Calculated properties

Crystal, Symmetry, Case, Method, Remark, Result, measured
Ge3SSe5, -, "sheet, on the lattice of Pt3SSe5", LDA, -, calculated energy gap 0.00 eV, -
tin selenide SnSe2, -, atomically thin sheet, PBEsol, -, VBM depth below vacuum 5.98 eV, -
In4PAs2Sb, I-42m, -, PBEsol, -, elastic stiffness constant C44 34.60 GPa; ν_H 0.294; empirical Vickers hardness estimate 3.907 GPa; isotropic aggregate V_P 4.033 km s⁻¹; polycrystalline shear wave velocity 2.176 km s⁻¹; Debye temperature from elastic constants 235.6 K, -
Hf2Zr2C3N, R3m, +3% uniaxial strain along [0001], AM05, -, calculated energy gap 0.00 eV, -
intermetallic FeRuCo2Ni2, Pm, uniaxially strained by +1% along [010], PBE, -, magnetization M 1.14 μ_B/atom, -
intermetallic Hg3Bi2, Pn-3m, -, optB88-vdW, doubtful, electronic density of states near the Fermi level (within about 0.2 eV) 0.453 states/eV per atom, -
antiferrodistortive SrTiO3, -, -, LDA (VWN), doubtful: it includes the strain energy of another functional's geometry, energy per atom referenced to the P63/mmc structure -56.71 meV per atom, -
Ti2VCN2, C2/m, C2/m-ordered, PBE, -, heat of formation -1.31 eV per atom, -
titanium iron telluride TiFeTe4, P2/m, -, rVV10, -, volume per atom 26.4 Å³/atom, -
iron lead silicide Fe4PbSi3, R3, lattice parameters set to Fe4GeSi3 values, PBEsol, -, avg. NN distance r_NN 2.251 angstrom; average of the 13 shortest interatomic distances from the Pb site 2.603 angstrom, -
vanadium niobium oxide VNbO4, I-4m2, uniaxially strained by -1.5% along [001], PBE, -, a-axis length 3.900 angstrom; unit-cell parameter c 9.697 angstrom; calculated density 4.680 g cm⁻³; avg. NN distance r_NN 1.989 angstrom; minimum first-shell distance around O 1.985 angstrom; d_max from O to its first coordination shell 2.051 angstrom, -
zinc-blende GaN, -, -, LDA, -, one-third of the trace of the high-frequency dielectric tensor 6.155, "electronic permittivity = 5.3 (zincblende, 300 K)"
ordered HfS0.5Se1.5, P3m1, -, LDA, -, volume per atom 22.6 Å³/atom, -
ordered Sc0.5Al0.5N, P-6m2, lattice parameters set to InAlN2 values, r²SCAN, -, harmonic average of the effective mass of holes over crystal directions 0.349 m0, -
SnSi4C5, R3m, +1.5% biaxial strain in the (0001) plane, PBEsol, -, strain perpendicular to the (0001) plane -0.358 %, -
CaFCl, P63/mmc, (11-20) in-plane biaxial strain of +2%, PBE, -, lowest zone-center optical phonon frequency (negative if imaginary) -34.03 1/cm; one-third of the trace of the high-frequency dielectric tensor 2.886; static refractive index n(0) averaged over directions 1.699, "unstrained CaFCl (P4/nmm): refractive index = 1.635 (at 589 nm, along c)"
intermetallic Ni3Au2CuSn6, P-3m1, -, revPBE, -, heat of formation -0.06 eV per atom, -
tin lead silicide SnPbSi6, R3m, -, PBEsol, -, lowest zone-center optical phonon frequency (negative if imaginary) 45.15 1/cm, -
ordered Mg0.75Hg0.25O, Cmmm, -, MACE-MPA-0 (machine-learned potential), without LO-TO splitting, maximum zone-center phonon frequency (no LO-TO splitting) 556 1/cm, -
ordered AlP0.25As0.75, Pmm2, -, GFN1-xTB (tight binding), -, volume per atom 21.5 Å³/atom, -
rubidium lithium iron fluoride Rb2LiFeF6, P-3m1, -, PBE, -, heat of formation -2.63 eV per atom, -
LaInTe3, P3m1, -, PBE+D3(BJ), without LO-TO splitting, maximum zone-center phonon frequency (no LO-TO splitting) 181 1/cm, -
Ge5SiN8, R-3m, -, PET-MAD-S 1.6+D3(BJ) (machine-learned potential), -, elastic stiffness constant C44 161.5 GPa; ν_H 0.205; empirical Vickers hardness estimate 27.96 GPa; isotropic aggregate V_P 8.900 km s⁻¹; polycrystalline shear wave velocity 5.423 km s⁻¹; Debye temperature from elastic constants 842.6 K, -
ordered Ge0.125Si0.875, R3m, (0001) in-plane biaxial strain of +1.6%, PBEsol, -, strain perpendicular to the (0001) plane -0.683 %, -
strontium lead zirconium oxide Sr2PbZrO6, P4/mmm, 4.5 GPa, PBEsol, -, relative change in volume ΔV/V_0 -2.851 %, -
Na2Co4Zn2O7, P42nm, -, PBE+U, -, heat of formation -1.43 eV per atom, -
gallium phosphide GaP, -, lattice parameters set to GaAs values, PBE+D3(BJ), -, calculated energy gap 0.83 eV, GaP (F-43m): band gap = 2.25 eV (p-type)
o-HfO2, Pca21, uniaxially strained by -2% along [100], PBEsol, -, volume per atom 10.8 Å³/atom, unstrained HfO2 (P21/c): volume = 11.53 Å³/atom (diffraction)
PtAl3, C2/m, -, PBEsol, -, volume per atom 15.2 Å³/atom, -
VSnS2Se2, -, sheet, PBE, doubtful, spin polarization near the Fermi level 44.15 %; maximum local spin moment 0.728 μB, -
Ta2NbCN2, P3m1, -, WC, doubtful: it includes the strain energy of another functional's geometry, heat of formation -1.01 eV per atom, -
CdZnSSe, P3m1, uniaxially strained by -2.4% along [0001], WC, -, calculated minimum vertical band gap 0.660 eV, "Cd0.5Zn0.5S0.5Se0.5 (wurtzite, P63mc): band gap = 2.45 eV (film, 300 K, optical transmission)"